First-principles data

RbCdYBr6 [P312, no. 149] by r²SCAN+D3(BJ)-ATM (remark: without LO-TO splitting) => highest optical phonon frequency at Γ 203 1/cm
SnSe [I4/mmm, no. 139], at a pressure of 2 GPa by rVV10 => min. optical phonon freq. at Γ (imag. as negative) 35.76 1/cm
Ir3Rh [Pm-3m] by HSE => min. optical phonon freq. at Γ (imag. as negative) 144.4 1/cm
SrNi2Sb2 [P-3m1, no. 164] by HSE => DOS within ~0.2 eV of EF 0.459 states/eV per atom
MoNi2 [C2/c, no. 15] by MACE-MPA-0 (machine-learned potential) => min. optical phonon freq. at Γ (imag. as negative) 103.8 1/cm
Mg2ScWS6 [R3, no. 146] by GGA-PBEsol => atomic volume 19.4 Å3/atom
CoMn3Ni4 [P4/mmm, no. 123] by GGA-PBEsol (remark: not the ground state) => atomic volume 10.5 Å3/atom
LiAgB2Se4 [I-4, no. 82], at the lattice parameters of LiAgB2S4 by r²SCAN => calculated minimum direct band gap 2.409 eV
LaBiO3 [R-3] by r²SCAN => a-axis length 6.328 Å, lattice parameter c 14.96 Å, ρ 7.604 g/cm3, average nearest-neighbor distance ⟨dNN⟩ 2.225 Å
MnGa2 [P4/mmm, no. 123] by PET-OMat-S (machine-learned potential) (remark: without LO-TO splitting) => highest optical phonon frequency at Γ 300 1/cm
Ta2HfVN4 [P4mm, no. 99] by MACE-MPA-0 (machine-learned potential) => min. optical phonon freq. at Γ (imag. as negative) 71.24 1/cm
Cu3Au-type TiPt3 by DFT-LDA => atomic volume 14.5 Å3/atom; vs experiment: volume 14.80 Å³/atom (diffraction)
IrCu2Zn [I4/mmm] by r²SCAN => basal-plane resistivity due to electron-phonon scattering at 300 K 10.63 micro-ohm cm, phonon-limited resistivity along the c axis at 300 K 12.13 micro-ohm cm, electron-phonon coupling constant λ 0.220, electron mean free path (EMFP) at 300 K 10.26 nm
rock-salt CaO by HSE06+BSE => refractive index at 589 nm including excitonic effects 1.961; vs experiment: refractive index 1.84 (lime, cubic, at 589 nm)
PrIrPt [Imma, no. 74] by SevenNet-l3i5 (machine-learned potential) => E_form -0.82 eV per atom
Sr2AuO2I [R-3m, no. 166] by r²SCAN => E_form -2.13 eV per atom
Ga5P2As2Sb [R3m, no. 160], +0.5% (10-10) biaxial strain by GFN1-xTB (tight binding) => atomic volume 24.4 Å3/atom
MgNiO2 [P4/mmm, no. 123] by GGA-PBEsol (remark: doubtful; without LO-TO splitting) => highest optical phonon frequency at Γ 536 1/cm
CsSrBiBr6 [P312, no. 149] by TASK => calculated band-gap energy 4.83 eV
NaRhTe2 [R-3m, no. 166] by GGA-PBEsol (remark: doubtful) => relative permittivity εr (electronic contribution, averaged over directions) 20.78, average lattice thermal conductivity at 300 K 2.172 W m⁻¹ K⁻¹, lattice thermal conductivity κ⊥ (normal to c) at 300 K 2.864 W m⁻¹ K⁻¹, lattice thermal conductivity parallel to c (300 K) 0.787 W m⁻¹ K⁻¹, direction-averaged lattice contribution to the thermal conductivity at 300 K with every element isotopically pure 2.183 W m⁻¹ K⁻¹, static refractive index n(0) averaged over directions 4.558
MoRh [P2/m, no. 10] by GGA-PBEsol => DOS within ~0.2 eV of EF 0.736 states/eV per atom
HgZn3SeTe3 [R3m] by HSE => calculated band-gap energy 0.72 eV
Ag2Au2Al [C2/m, no. 12] by EAM (force field) (remark: doubtful: the cell and its end members may not have kept one structure) => energy relative to the composition-weighted average of Au4Al and Ag4Al in their I4/m forms -32.00 meV atom⁻¹
Zr3TaV4Ge4 [I4mm] by HISS => atomic volume 16.1 Å3/atom